First-principles data

cesium hexatantalate (I4/m) was studied in r2SCAN, where its volume equals 21 Å3/atom. In experiments on it, the volume is 20.67 Å³/atom (diffraction).

Hf4Zn4Cd2Ba7O21 (Cm) was studied in r2SCAN, where its volume equals 15 Å3/atom.

GaMg2SbN4 (Pmn2_1) was studied in r2SCAN, where its volume equals 13 Å3/atom.

ZnLiSi3N5 (P2_1) was studied in HSE06, where its volume equals 10 Å3/atom.